Calculated properties

Li6O2ClBr (P4/mmm) by PBEsol+D3(BJ) => lowest ω_opt(Γ) (< 0 if imaginary) 124.6 cm⁻¹
In3PAsSb (P3m1, trigonal) by SevenNet-l3i5 (machine-learned potential) => lowest ω_opt(Γ) (< 0 if imaginary) 33.70 cm⁻¹
SnSi2C3 (P3m1, trigonal) by DFT-PBE => lowest ω_opt(Γ) (< 0 if imaginary) 118.8 cm⁻¹
SnSiO4 (P2, monoclinic) by DFT-PBEsol => lowest ω_opt(Γ) (< 0 if imaginary) 62.21 cm⁻¹
LaCuOSe (P4/nmm, tetragonal), (110) biaxial strain, ε = -1% by DFT-PBEsol => lowest ω_opt(Γ) (< 0 if imaginary) 54.55 cm⁻¹, mean clamped-ion dielectric constant 8.313, directionally averaged long-wavelength refractive index 2.883
CsCl-type SiRu (Pm-3m), +0.8% biaxial strain in the (001) plane by DFT-PBEsol => lowest ω_opt(Γ) (< 0 if imaginary) 227.8 cm⁻¹
LaYAl2O6 (lanthanum yttrium aluminum oxide) (R32, rhombohedral), under uniaxial strain of +2.4% in the [11-20] direction by DFT-PBEsol (remark: doubtful: the cells may differ in a second way, such as a distortion that only some of them made, so their differences needn't come from the stated change) => lowest ω_opt(Γ) (< 0 if imaginary) -86.41 cm⁻¹, mean clamped-ion dielectric constant 4.511
BN (P-6m2), -2.4% biaxial strain in the (0001) plane, other dimensions held by GFN1-xTB (tight binding) => lowest ω_opt(Γ) (< 0 if imaginary) 11.64 cm⁻¹
GaAlN2 (gallium aluminum nitride) (P3m1, trigonal), (0001) biaxial strain, ε = +1% by DFT-PBEsol => lowest ω_opt(Γ) (< 0 if imaginary) 184.2 cm⁻¹, mean clamped-ion dielectric constant 5.175, directionally averaged long-wavelength refractive index 2.275, birefringence (n_e − n_o) 0.027 [observed: Al0.5Ga0.5N (alloy, P63mc): electronic permittivity 4.4 (film, in the basal plane, infrared ellipsometry)]
LaHg2 intermetallic (P6/mmm, hexagonal), using the LaGa2 cell parameters by PET-OMat-S (machine-learned potential) => lowest ω_opt(Γ) (< 0 if imaginary) -80.62 cm⁻¹
In4P2AsSb (Amm2, orthorhombic) by DFT (r2SCAN) => lowest ω_opt(Γ) (< 0 if imaginary) 38.23 cm⁻¹
MgAg2Sc intermetallic (Fm-3m, cubic) by DFT-PBE => lowest ω_opt(Γ) (< 0 if imaginary) 81.72 cm⁻¹
NaCuS (P4/nmm), +1% biaxial strain in the (001) plane by PET-MAD-S 1.6 (machine-learned potential) => lowest ω_opt(Γ) (< 0 if imaginary) 89.49 cm⁻¹
AlB7As8 (Fmm2, orthorhombic) by MACE-MPA-0+D3(BJ) (machine-learned potential) => lowest ω_opt(Γ) (< 0 if imaginary) -221.8 cm⁻¹
GaS (gallium sulfide), two-dimensional (2D) nanosheet, +0.8% in-plane uniaxial strain perpendicular to the shortest lattice vector by PET-OMat-S (machine-learned potential) => lowest ω_opt(Γ) (< 0 if imaginary) 68.26 cm⁻¹
Hf2Ga6C (hafnium gallium carbide) (Fm-3m, cubic) by PET-OMat-S (machine-learned potential) => lowest ω_opt(Γ) (< 0 if imaginary) -177.6 cm⁻¹
MoRu intermetallic (P-6m2, hexagonal) by DFT-PBEsol => lowest ω_opt(Γ) (< 0 if imaginary) 140.0 cm⁻¹
CrMoN2 (chromium molybdenum nitride) (P-3m1, trigonal) by DFT-PBEsol => lowest ω_opt(Γ) (< 0 if imaginary) 183.3 cm⁻¹
NbAs (niobium arsenide) (I41md, tetragonal) by PET-OMAD-S (machine-learned potential) => lowest ω_opt(Γ) (< 0 if imaginary) 139.0 cm⁻¹
CdTi4P4S (I4/mmm, tetragonal) by MACE-MPA-0 (machine-learned potential) => lowest ω_opt(Γ) (< 0 if imaginary) 59.17 cm⁻¹
SrPbBr4 (strontium lead bromide) (P4/nmm, tetragonal) by vdW-DF-C09 => lowest ω_opt(Γ) (< 0 if imaginary) -38.62 cm⁻¹
rocksalt TiN (Fm-3m, cubic), under uniaxial strain of -2% in the [001] direction by SevenNet-l3i5 (machine-learned potential) => lowest ω_opt(Γ) (< 0 if imaginary) 476.6 cm⁻¹
wurtzite GaAs, under uniaxial strain of +0.75% in the [0001] direction by DFT-PBEsol => lowest ω_opt(Γ) (< 0 if imaginary) 54.15 cm⁻¹
In2PAs (P3m1, trigonal), (0001) biaxial strain, ε = +2% by DFT (r2SCAN) => lowest ω_opt(Γ) (< 0 if imaginary) 31.19 cm⁻¹
WMoSe4 (tungsten molybdenum selenide), two-dimensional (2D) nanosheet, +1.6% uniaxial strain along the shortest lattice vector by Stillinger-Weber (force field) => lowest ω_opt(Γ) (< 0 if imaginary) 121.9 cm⁻¹
Al2AsSb (P-4m2), +1% biaxial strain in the (001) plane by MACE-MPA-0 (machine-learned potential) => lowest ω_opt(Γ) (< 0 if imaginary) 81.35 cm⁻¹
HfZr2NbSi4 (hafnium zirconium niobium silicide) (Pmmm, orthorhombic) by PET-OMAD-S (machine-learned potential) => lowest ω_opt(Γ) (< 0 if imaginary) -67.66 cm⁻¹
Sr3Zr3In2C2 (P-4m2) by PET-OMat-S (machine-learned potential) => lowest ω_opt(Γ) (< 0 if imaginary) -306.8 cm⁻¹
wurtzite InAs, (11-20) biaxial strain, ε = +1% by DFT (LDA) => lowest ω_opt(Γ) (< 0 if imaginary) 40.19 cm⁻¹
1T-TiSe2 (P-3m1, trigonal), (0001) biaxial strain, ε = -2% by DFT (LDA) => lowest ω_opt(Γ) (< 0 if imaginary) 142.1 cm⁻¹
AgPd2Au intermetallic (Cmmm, orthorhombic) by PET-OMat-S (machine-learned potential) => lowest ω_opt(Γ) (< 0 if imaginary) -42.79 cm⁻¹
K4ZnCSe (R3m) by PET-OMat-S (machine-learned potential) => lowest ω_opt(Γ) (< 0 if imaginary) 59.45 cm⁻¹